1. Y2Ag2Se3S (space group Cm): DFT-r2SCAN energy offset between the first and second valence bands 0.47 eV
2. MgAg5Zn2Ga (space group Cmc21): DFT-r2SCAN V/N 16.9 Å³ per atom
3. tetragonal RhPtAu2 (space group P4mm): DFT-r2SCAN bulk modulus B0 192 GPa
4. monoclinic Mg3InSn2 (space group C2/c): DFT-r2SCAN real dielectric function ε1(633 nm) -19, ε2 at 633 nm 35
5. tetragonal PdAgAl2 (space group P4/mmm): DFT-r2SCAN number of electrons in occupied 4d states per Pd atom 9.4, Pd 4d-band center vs. EF (occupied states) -4.36 eV, number of electrons in occupied 4d states per Ag atom 9.7, Ag 4d-band center vs. EF (occupied states) -6.22 eV, number of electrons in occupied 3p states per Al atom 2.4, Al 3p-band center vs. EF (occupied states) -4.38 eV
6. monoclinic NaUBr4 (space group C2/m): r²SCAN+rVV10 shifted to the HSE06 gap calculated absorption edge offset above Eg 0.02 eV, lowest photon energy with direct absorption coefficient α_dir ≥ 10 μm⁻¹ 5.99 eV, coefficient of direct absorption for 589 nm light 4.9 per μm, theoretical maximum power conversion efficiency of a 0.5 μm thick solar cell from direct absorption 20.0 %
7. trigonal CsSrAsBr6 (space group P312): DFT-HSE06 calculated energy gap 3.97 eV
8. YRhBN (space group P4/nmm): DFT-r2SCAN magnitude of CQ(B) 1.13 MHz, highest B NQR frequency 0.566 MHz, EFG tensor eigenvalue Vzz for N -1.24 ×10²¹ V/m², EFG asymmetry parameter η at the N site 0.00, magnitude of CQ(N) 0.612 MHz, highest N NQR frequency 0.459 MHz
9. CuInSnS4 thiospinel (space group Imma): r²SCAN+SOC bandgap (r2SCAN, SOC included) 0.69 eV; vs experiment: CuInSnS4 (alloy, Fd-3m): band gap = 1.52 eV (UV-vis-NIR spectroscopy)
10. hexagonal SrAlSn (space group P63/mmc): DFT-r2SCAN DOS at the Fermi level (SOC included) 0.16 per eV per atom
11. cubic ZrNi4Zn (space group F-43m): DFT-r2SCAN formation enthalpy -0.40 eV/atom
12. orthorhombic Sr2GaN (space group Pnma): r²SCAN+rVV10 magnitude of CQ(N) 1.08 MHz, highest N NQR frequency 0.892 MHz